First-principles data

| crystal | space group | functional | formation energy [eV per atom] | experimental value |
|---|---|---|---|---|
| SrHBr | P4/nmm | r2SCAN+rVV10 | -1.63 | - |
| CaGeTe2 | R-3m | optB86b-vdW | -0.84 | - |
| Fe3Al | Fm-3m | r2SCAN | -0.14 | formation enthalpy = -78 kJ/mol (assessed experimental data) |
| Cd₅Te₄S | Imm2 | r2SCAN+rVV10 | -0.55 | - |